DFT results

| crystal | space group | theory | atomic volume [Å³ per atom] | expt. |
|---|---|---|---|---|
| RbAsP<sub>2</sub>O<sub>7</sub> | C2 | r²SCAN | 15.8 | - |
| NaAgSnS<sub>3</sub> | Cc | r²SCAN | 26.2 | - |
| TaIr<sub>3</sub>H | Pm-3m | SCAN | 12.1 | - |
| La13Bi11O24Se12 | Amm2 | HSE | 19.4 | - |
| SrCuP<sub>3</sub> | P2<sub>1</sub>2<sub>1</sub>2<sub>1</sub> | r²SCAN | 19.7 | - |
| ordered YSe<sub>0.2</sub>S<sub>0.8</sub> | I4/m | r²SCAN | 21.6 | - |
| PtGeO<sub>4</sub> | P2/m | r²SCAN | 10.1 | - |
| Nb<sub>3</sub>Ga | Cmcm | GGA-PBEsol | 16.8 | Nb3Ga (Pm-3n): volume 17.21 Å³/atom (diffraction) |
| Ca8Mg2NiPt | Imm2 | r²SCAN | 30.9 | - |
| Sc4Ru3Al | Im-3m | r²SCAN | 17.0 | - |
| PbSc<sub>3</sub>Te<sub>6</sub> | C2/m | r²SCAN | 34.4 | - |
| CaPb<sub>2</sub> | P-3m1 | optB86b-vdW | 31.7 | - |
| Al<sub>2</sub>Ge<sub>4</sub>O<sub>9</sub> | R3 | HSE | 13.1 | - |
| HfZr5Ni3 | Fmmm | r²SCAN | 18.2 | - |
| GeO(SeO<sub>3</sub>) | Pnma | r2SCAN+D4 | 12.2 | - |
| WSb<sub>2</sub>O<sub>6</sub> | Pmn2<sub>1</sub> | r²SCAN | 14.4 | WSb2O6 (P-1): volume 14.04 Å³/atom (295 K, diffraction) |
| HoNiZnSi<sub>2</sub> | P4/nmm | r²SCAN | 15.8 | - |
| LiMgCuSn | F-43m | HSE | 16.7 | - |
| ordered CdSn<sub>0.5</sub>Ge<sub>0.5</sub>P<sub>2</sub> | I-4 | r2SCANh | 23.8 | - |
| OsAs<sub>3</sub> | Im-3 | r²SCAN | 19.5 | - |
| LiAg<sub>3</sub>Si<sub>2</sub>O<sub>6</sub> | P2<sub>1</sub> | r2SCAN+rVV10 | 12.6 | - |
| WB<sub>2</sub>S<sub>4</sub> | P6<sub>3</sub>/mmc | r2SCAN+rVV10 | 15.8 | - |
| PtTe4 | P4/m | r2SCAN+rVV10 | 28.1 | - |
| CsInSb<sub>4</sub> | Pnma | r²SCAN | 39.0 | - |
| tetragonal chromium monoboride | I4<sub>1</sub>/amd | r²SCAN | 8.2 | CrB (Cmcm): volume 8.55 Å³/atom (diffraction) |
| Sr3Mn2O7 | I4/mmm | r²SCAN | 12.0 | - |
| NaInCl<sub>2</sub> | R-3m | r2SCAN+rVV10 | 26.0 | - |
| BaLaTi<sub>2</sub>O<sub>5</sub>N | P1 | r²SCAN | 12.6 | - |
| Tl4Ca3O9 | C2/m | r2SCAN+rVV10 | 13.8 | - |
| MnNiAl<sub>4</sub> | P1 | r²SCAN | 13.5 | - |
| AgAl<sub>2</sub>SbTe<sub>2</sub> | I-4m2 | r2SCAN+rVV10 | 29.9 | - |
| ordered Hf<sub>0.5</sub>Ti<sub>2.5</sub>Te | P-4m2 | r2SCAN+rVV10 | 18.0 | - |